First-principles data

| formula | space group | case | functional | remark | result | measured |
|---|---|---|---|---|---|---|
| Zr-doped rocksalt Al0.75Sc0.25N with Zr on 12.5% of cation sites and charge-compensating cation vacancies on 4.17% | - | zero stress, one Al28Sc12Zr6N48 special quasirandom structure (SQS) | r2SCAN | not checked against measurements | lattice constant a 4.272 Å | - |
| wurtzite AlN with Mg on 25% of the cation sites and Ta on 12.5% of the cation sites | - | stress-free, one quasi-random Al30Mg12Ta6N48 cell | HSE06 | not checked against measurements | lattice constant a 3.220 Å; lattice constant c 5.050 Å | - |
| L21 Ni2HfAl | - | - | PBEsol | - | lattice constant a 6.023 Å | a = 6.08 Å |
| AlN:B (2.08 cat%), layered hexagonal structure with the layers fixed flat | - | zero stress, one Al47BN48 special quasirandom structure (SQS) | r2SCAN+rVV10 | not checked against measurements | lattice constant a 3.269 Å; lattice constant c 4.162 Å | - |
| Mg | I4/mmm | - | PBEsol | the lattice has imaginary phonons at 295 K in one or more functionals | lattice constant a 3.600 Å; lattice constant c 3.4706 Å | - |
| LaAuCd | P-62m | - | r2SCAN | - | lattice constant a 7.956 Å; lattice constant c 4.141 Å | a = 7.862, c = 4.159 Å (diffraction) |
| TiO2:Sr (rutile, 1 Sr_Ti + 1 V_O in 8 f.u.) | - | most stable configuration found, cell and ions fully relaxed, Cm symmetry, ideal rutile axes (a ≤ b) | LDA | not checked against measurements; its symmetry isn't settled | lattice constant a 4.878 Å; lattice constant b 4.878 Å; lattice constant c 2.970 Å; volume per formula unit 34.81 Å³; largest deviation of a cell angle from 90° 9.8 degrees | - |
| wurtzite GaN with Ca on 16.7% of the cation sites and Ti on 16.7% of the cation sites | - | (0001) film at -2% biaxial strain, one quasi-random Ga32Ca8Ti8N48 cell | PBEsol | not checked against measurements | lattice constant a 3.234 Å; lattice constant c 5.342 Å | - |
| rock salt AlN with Mg on 12.5% of the cation sites and Zr on 12.5% of the cation sites | - | stress-free, one quasi-random Al36Mg6Zr6N48 cell | PBEsol | not checked against measurements | lattice constant a 4.172 Å | - |
| zinc blende GaN with Zn on 12.5% of the cation sites and compensating vacancies on 4.17% of the N sites | - | stress-free, one quasi-random Ga42Zn6N46 cell | r2SCAN+rVV10 | not checked against measurements | lattice constant a 4.518 Å | - |
| Ba-doped anatase TiO2 with 1 Ba on the Ti sublattice and 2 H at interstitial sites per 8 f.u. | - | stress-free Cm phase, most stable arrangement tested, ideal anatase frame with a ≤ b | r2SCAN+rVV10 | not checked against measurements | lattice constant a 3.797 Å; lattice constant b 3.804 Å; lattice constant c 10.659 Å; volume per formula unit 38.36 Å³; largest deviation of a cell angle from 90° 4.7 degrees | - |
| GaN (wurtzite), Nd content 33.3% of cation sites | - | zero stress, one Ga32Nd16N48 special quasirandom structure (SQS) | PBEsol | not checked against measurements | lattice constant a 3.425 Å; lattice constant c 5.429 Å | - |
| layered hexagonal (held flat) GaN with Mg on 2.08% of the cation sites and O on 2.08% of the anion sites | - | stress-free, one quasi-random Ga47MgN47O cell | LDA | not checked against measurements | lattice constant a 3.282 Å; lattice constant c 4.664 Å | - |
| NbN | Fm-3m | - | r2SCAN | in r2SCAN the structure is unstable, or nearly so, even before it's strained | lattice constant a 4.411 Å | a = 4.38 Å (B1 (rock-salt)) |
| ScIr3Si7 | R-3c | - | r2SCAN | - | lattice constant a (hexagonal axes) 7.523 Å; lattice constant c (hexagonal axes) 19.904 Å | - |
| YTe2 | P4/nmm | - | r2SCAN | without dispersion, so weakly bound layers or chains may lie too far apart | lattice constant a 4.450 Å; lattice constant c 8.892 Å | a = 4.291, c = 8.912 Å (Cu2Sb type) |